* In3Au5O4 [C2/m]: r2SCAN+rVV10 (remark: doubtful: it includes the strain energy of another functional's geometry) ΔHf -0.23 eV/atom
* Fe2Co3Cu3 [P4mm]: DFT-LDA (remark: doubtful: it includes the strain energy of another functional's geometry) ΔHf 0.11 eV/atom
* Sr2ZrNbO6 [P4/mmm], at 8 GPa: DFT (PBE) volume change -4.401 %
* AlB2-type YB2 [P6/mmm]: DFT (r2SCAN) volume 12.1 Å^3/atom; vs observed: volume 12.12 Å³/atom (diffraction)
* Zn4S3Se [P3m1], +0.5% biaxial strain in the (0001) plane: DFT (PBEsol) lattice parameter along the a axis 3.854 angstrom, unit-cell parameter c 12.53 angstrom, mass per unit volume 4.499 g cm⁻³, ⟨dNN⟩ 2.337 angstrom, smallest first-neighbour distance of zinc 2.319 angstrom, maximum first-shell bond length around zinc 2.440 angstrom
* PbSi3C2Ge2 [Cmm2]: DFT (PBE) volume 17.4 Å^3/atom
* BaSr2Sn3O9 [P4/mmm]: DFT (PBEsol) conduction-band effective mass 0.19 mₑ
* Sn2GeSiO8 [Pmmm]: DFT (r2SCAN) lattice parameter along the a axis 3.001 angstrom, lattice parameter b 6.450 angstrom, unit-cell parameter c 6.474 angstrom, mass per unit volume 6.176 g cm⁻³, ⟨dNN⟩ 1.912 angstrom
* As3InS3Se3 [R3m]: PET-OMAD-S+D3(BJ) (machine-learned potential) elastic modulus C44 26.93 GPa, ν (Hill average) 0.278
* WMo2Si6 [C222], -2.4% uniaxial strain along [001]: PBE0 calculated direct gap Eg,dir 1.623 eV
* InBPSb [R3m], at p = 6 GPa: DFT (PBEsol) lowest optical-branch frequency at the BZ center (negative for an imaginary mode) 55.07 cm^-1
* SrZrO3 (strontium zirconate) [Imma]: DFT-LDA energy difference ΔE with respect to the Pm-3m phase -58.84 meV per atom
* RbKH4N2 [Pm], +1.5% uniaxial deformation along [100]: PBE+D3(BJ) (remark: doubtful) hole effective mass mh* harmonically averaged over directions 1.566 mₑ
* AgIn [C2/m], -1.5% equibiaxial strain in (001): DFT-LDA volume 19.4 Å^3/atom
* ordered Ta0.5Nb0.5Al3 [Cmmm]: DFT (PBEsol) B0 136 GPa
* TaVO5 [Pmn21], -0.8% biaxial strain in the (010) plane: r2SCAN+D3(BJ) strain energy per atom 1.957 meV per atom, mean in-plane stress σ∥ (positive = tensile) -3.028 GPa